First-principles data

Compound  Space group  System  Method  Remark  Result  experiment
KNiHfF7  Cmcm, orthorhombic  -  PBE+U  -  max. atomic spin moment m_s 1.860 Bohr magnetons  -
CdZn2O3  P63mc, hexagonal  +1.6% uniaxial deformation along [0001]  GGA-PBEsol  without LO-TO splitting  ω_max(Γ) 557 1/cm  -
ScInN2  P3m1  -1.5% biaxial strain in the (0001) plane  GGA-PBEsol  -  cell length a 3.483 Å; c lattice constant 5.564 Å; volumetric mass density 5.336 g/cc; avg. NN distance r_NN 2.103 Å; d_min(N–first shell) 2.091 Å; largest N–ligand distance in the first coordination shell 2.172 Å  -
TiP-type ZrP  -  -  GGA-PBEsol  -  minimum optical phonon frequency ω_min at the Γ point (imaginary modes negative) 109.5 1/cm  -
PbSn4Se5  I4/mmm, tetragonal  -  GGA-PBE  -  volume per atom 28 Å³/atom  -
Sb2STe2  -  two-dimensional structure, both in-plane lattice constants changed by -0.75%  LDA  doubtful  valence band maximum below the vacuum level 5.0 eV  -
Pb2Si4CGe5  P3m1, trigonal  under 4.5 GPa pressure  rVV10  -  volume per atom 21 Å³/atom  -
O3-NaCoO2  R-3m, rhombohedral  under 20 GPa pressure  GGA-PBE  without LO-TO splitting  ω_max(Γ) 624 1/cm  NaCoO2 (R-3m) at ambient pressure: highest zone-centre phonon 586 cm⁻¹ (powder, Raman scattering)
LaLuO2S  P3m1, trigonal  (0001)-plane biaxial strain: +1.5%  GGA-PBE  without LO-TO splitting  ω_max(Γ) 678 1/cm  -
GaFeO3  R-3, rhombohedral  -  GGA-PBEsol  -  max. atomic spin moment m_s 3.957 Bohr magnetons  GaFeO3 (Pna21): ordered moment 3.9 μB (for Fe, Fe1 site)
BN  Fmm2, orthorhombic  (010)-plane biaxial strain: -2.4%  optB88-vdW  -  energy relative to the unstrained structure 37.77 meV/atom; mean in-plane stress (negative in compression) -29.94 GPa  -
Ba6SiGeO10  I-42m, tetragonal  (110)-plane biaxial strain: +1%  GLLB-SC  -  computed E_g^dir 5.903 eV  -
Cd2Hg2S3Se  R3m, rhombohedral  -  GGA-PBE  -  ΔE_f -0.4 eV per atom  -
Cd2Bi  P63/mmc, hexagonal  under 1.5 GPa pressure  GGA-PBE  -  cell length a 5.426 Å; c lattice constant 6.176 Å; volumetric mass density 9.151 g/cc; avg. NN distance r_NN 3.088 Å; d_min(Cd–first shell) 3.088 Å; largest Cd–ligand distance in the first coordination shell 3.492 Å  -
VTiO3  Pm-3m, cubic  under 4 GPa pressure  GGA-PBEsol  -  minimum optical phonon frequency ω_min at the Γ point (imaginary modes negative) -200.3 1/cm  -
InN  P-6m2, hexagonal  -  LDA  -  DOS near E_F (about ±0.2 eV) 0.166 states/eV per atom; average electron speed at the Fermi level 4.098 10⁵ m/s; relative energy vs. the wurtzite polymorph 544.5 meV/atom  -
MgZnO2  R3m, rhombohedral  -  LDA  doubtful: it includes the strain energy of another functional's geometry  ΔE_f -2.3 eV per atom  -
ThAu2Al2  P4/nmm, tetragonal  (110)-plane biaxial strain: +1.5%  r²SCAN  -  volume per atom 20 Å³/atom  -
As2SeTe2  R-3m  -  MS2  doubtful: it includes the strain energy of another functional's geometry  ΔE_f 0.0 eV per atom  -
ZrCrN2  P4/mmm, tetragonal  -  GGA-PBEsol  -  net spin moment 0.7 μB per atom  -
natrite (Na2CO3)  -  (010)-plane biaxial strain: +1%  r²SCAN  -  largest Na–ligand distance in the first coordination shell 3.199 Å; ε_⊥ (normal to the (010) plane) -0.533 %  -
Ag3CuNi2Sn2  P-4m2, tetragonal  -  GGA-PBE  -  ΔE_f 0.0 eV per atom  -
Ga2NP  P-4m2, tetragonal  -  r2SCANh  -  computed bandgap energy 0.4 eV  -
ScY2AlN4  P4mm  -  MACE-MPA-0 (machine-learned potential)  -  minimum optical phonon frequency ω_min at the Γ point (imaginary modes negative) -338.4 1/cm  -